{"formula": "ZrSBr", "sg": "F-43m", "xc": "DFT-r2SCAN", "volume per atom [Å^3/atom]": 25.8}
{"formula": "beta-germanium nitride", "xc": "Boltzmann equation in r2SCAN", "off-diagonal share of the lattice thermal conductivity at 300 K from r2SCAN Boltzmann transport [%]": 0.29, "lattice thermal conductivity anisotropy κ_max/κ_min at 300 K (r2SCAN)": 2.7, "lattice thermal conductivity along the least conductive direction at 300 K (r2SCAN) [W m⁻¹ K⁻¹]": 38.96, "mode-averaged phonon linewidth normalized by frequency at 300 K with the r2SCAN meta-GGA [%]": 0.2, "direction-averaged lattice contribution to the thermal conductivity at 300 K from Boltzmann transport theory at the r2SCAN level [W m⁻¹ K⁻¹]": 60.74}
{"formula": "Cr2O6RaV", "sg": "#63", "xc": "r2SCAN+U", "formation energy [eV atom⁻¹]": -2.58}
{"formula": "Cu2Ni2YZn", "sg": "#65", "xc": "DFT-r2SCAN", "lowest principal value of ρe-ph at 300 K from the r2SCAN functional [uOhm cm]": 8.20, "resistivity anisotropy ρ_max/ρ_min (r2SCAN)": 1.90, "electrical resistivity due to phonon scattering at 77 K, calculated with Ziman's formula and the r2SCAN functional [uOhm cm]": 1.82, "r2SCAN relative temperature coefficient of the electron-phonon resistivity, d(ln ρ)/dT, at 300 K [% per K]": 0.361, "Drude momentum relaxation time at T = 300 K calculated with r²SCAN [fs]": 16.0, "unscreened plasma frequency ωp from the r²SCAN functional [eV]": 5.12}
{"formula": "KI", "sg": "Pm-3m", "xc": "r2SCAN+rVV10", "formation energy [eV atom⁻¹]": -1.65, "lab value": "KI (Fm-3m): formation enthalpy = -327.9 kJ/mol (compiled standard enthalpy)"}
{"formula": "C10MgSi10", "sg": "#160", "xc": "Boltzmann equation in r2SCAN", "off-diagonal share of the lattice thermal conductivity at 300 K from r2SCAN Boltzmann transport [%]": 0.23, "lattice thermal conductivity anisotropy κ_max/κ_min at 300 K (r2SCAN)": 2.7, "lattice thermal conductivity along the least conductive direction at 300 K (r2SCAN) [W m⁻¹ K⁻¹]": 50.55, "mode-averaged phonon linewidth normalized by frequency at 300 K with the r2SCAN meta-GGA [%]": 0.2, "direction-averaged lattice contribution to the thermal conductivity at 300 K from Boltzmann transport theory at the r2SCAN level [W m⁻¹ K⁻¹]": 109.25}
{"formula": "BiIn2Se", "sg": "#141", "xc": "r2SCAN+rVV10", "shear modulus G [GPa]": 26, "Young's modulus E [GPa]": 67}
{"formula": "LiS4SiSm3Te3", "sg": "#173", "case": "carriers: holes, per-atom: 0.1", "xc": "DFT-r2SCAN", "r2SCAN Tc for p-type doping of 0.1 holes per atom [K]": 1.9, "r2SCAN-based critical temperature for superconductivity in anisotropic theory under p-type doping of 0.1 holes per atom [K]": 1.8, "EPC constant λ at a p-type doping level of 0.1 holes/atom (r2SCAN)": 0.55, "Allen–Dynes log-average phonon frequency (0.1 holes/atom, r2SCAN) [meV]": 10.4}
{"formula": "YAg3In2", "sg": "P-3m1", "xc": "DFT-r2SCAN", "bulk elastic modulus [GPa]": 78}
{"formula": "HfLu4O8", "sg": "#36", "xc": "PBE0", "calculated electronic band gap [eV]": 6.35}
{"formula": "Ti6Si2B", "sg": "P-62m", "xc": "DFT-r2SCAN", "signed spin polarisation of the current (majority +, minority −) [%]": 0.00, "minimum plasma energy ħω_p over all directions [eV]": 1.86, "highest Drude plasma frequency along any direction [eV]": 4.47, "resistivity–mean free path product [10⁻¹⁶ Ω m²]": 17.6, "ρλ figure of merit along the optimum axis [10⁻¹⁶ Ω m²]": 8.0, "resistivity scaling figure of merit ρ0 × λ (worst axis) [10⁻¹⁶ Ω m²]": 44.0}
{"formula": "In4MgP4Te", "sg": "#160", "xc": "DD-r2SCANH with spin-orbit coupling", "Eg^dir − Eg (DD-r2SCANH) [eV]": 0.00}